Computed values

Formula; Space group; System; Theory; Remark; Highest phonon wavenumber at q = 0 (without LO–TO splitting) [cm^-1]; expt.
tetragonal HfTaO4; P-4m2; -; DFT-PBE; without LO-TO splitting; 650; -
CuSe; P63mc; -; DFT-PBE; without LO-TO splitting; 213; CuSe (hexagonal CuSe, P63/mmc): highest zone-centre phonon 262 cm⁻¹ (powder, micro-Raman spectroscopy)
otavite (CdCO3); R-3c; -3.6% biaxial strain in the (10-10) plane, other dimensions held; DFT-PBE; without LO-TO splitting; 1408; unstrained CdCO3 (R-3c): highest zone-centre phonon 1393 cm⁻¹ (powder, Raman at ambient conditions)
tetragonal WSO6; P4/mmm; -; PET-OMAD-S (machine-learned potential); without LO-TO splitting; 818; -
CdS; P63/mmc; -; r2SCAN+rVV10; without LO-TO splitting; 277; CdS (F-43m): highest zone-centre phonon 246 cm⁻¹ (film, 4.1 nm, 100 K, in situ resonant Raman)
L12 PtFe3; Pm-3m; -; DFT-PBE; without LO-TO splitting; 270; -
LiNiAl2; Fm-3m; -; WC; without LO-TO splitting; 484; -
CaF2-type PtAl2; -; (001) in-plane biaxial strain of -2%; DFT-PBEsol; without LO-TO splitting; 325; -
tetragonal WMoCuAl5; P4/mmm; -; EAM (force field); without LO-TO splitting; 289; -
orthorhombic Li2BaSi4; Ima2; -; PET-OMat-S (machine-learned potential); without LO-TO splitting; 488; -
rhombohedral In2GaAlO6; R3; -; MACE-MPA-0 (machine-learned potential); without LO-TO splitting; 628; -
tetragonal Zn4SSeTe2; P-42m; -; DFT-PBEsol; without LO-TO splitting; 269; -
rhombohedral Mg2SSe; R-3m; -; DFT (LDA); without LO-TO splitting; 352; -
orthorhombic HfTi2TaSi4; Pmmm; -; MACE-MPA-0 (machine-learned potential); without LO-TO splitting; 371; -
YP; Fm-3m; -; DFT-PBEsol; without LO-TO splitting; 256; -
Ba3O2Se; I4/mmm; -; DFT-PBEsol; without LO-TO splitting; 292; -
monoclinic C2Ge5Si5; Pm; -; GFN1-xTB (tight binding); "doubtful: it relaxed to a cell whose proportions differ from the given one's by over 8%; without LO-TO splitting"; 727; -
monoclinic MgReS4; P2/m; -; PET-OMat-S (machine-learned potential); without LO-TO splitting; 358; -
cuprite (Cu2O); -; -; DFT-PBE; without LO-TO splitting; 609; highest zone-centre phonon 79 meV (Γ4- (Γ15-) mode)
NbSeTe; -; 2D sheet; DFT-PBEsol; without LO-TO splitting; 282; -
ScPb2BiO6; Fm-3m; -; DFT-PBE; without LO-TO splitting; 718; -
W2MoS6; P3m1; +3% biaxial strain in the (0001) plane, other dimensions held; r2SCAN+D3(BJ); without LO-TO splitting; 458; -
hcp Co; P63/mmc; +1.6% biaxial strain in the (0001) plane; PET-OMat-S (machine-learned potential); without LO-TO splitting; 266; -
cubic BaZrO3; Pm-3m; uniaxial [111] strain of -2.4%; PET-MAD-S 1.6 (machine-learned potential); without LO-TO splitting; 505; unstrained BaZrO3 (cubic perovskite, Pm-3m): highest zone-centre phonon 516 cm⁻¹ (single crystal, infrared reflectivity with Kramers-Kronig analysis)
trigonal LuYO3; P3m1; -; DFT-PBEsol; without LO-TO splitting; 524; -
tetragonal GeSnO2; P4mm; P = 2 GPa; PBEsol+U+D3(BJ); without LO-TO splitting; 507; -
CdHgTe2; P3m1; at 4 GPa; DFT-r2SCAN; without LO-TO splitting; 162; -
NaBSe2; P3m1; -; DFT (LDA); without LO-TO splitting; 788; -
GeAsSe; -; sheet, +2% uniaxial strain in its plane, at right angles to a shortest lattice vector, other dimensions held; DFT-PBE; without LO-TO splitting; 310; -
cubic AlB3P4; P-43m; -; DFT-PBEsol; without LO-TO splitting; 698; -
rhombohedral CuAlTi2O6; R3; uniaxial [1-100] strain of -3%; MACE-MPA-0+D3(BJ) (machine-learned potential); without LO-TO splitting; 709; -
trigonal Se; P3121; +2% biaxial strain parallel to (0001), zero out-of-plane strain; PBE+D3(BJ); without LO-TO splitting; 204; unstrained Se (trigonal, P3121): highest zone-centre phonon 237 cm⁻¹ (A1 Raman)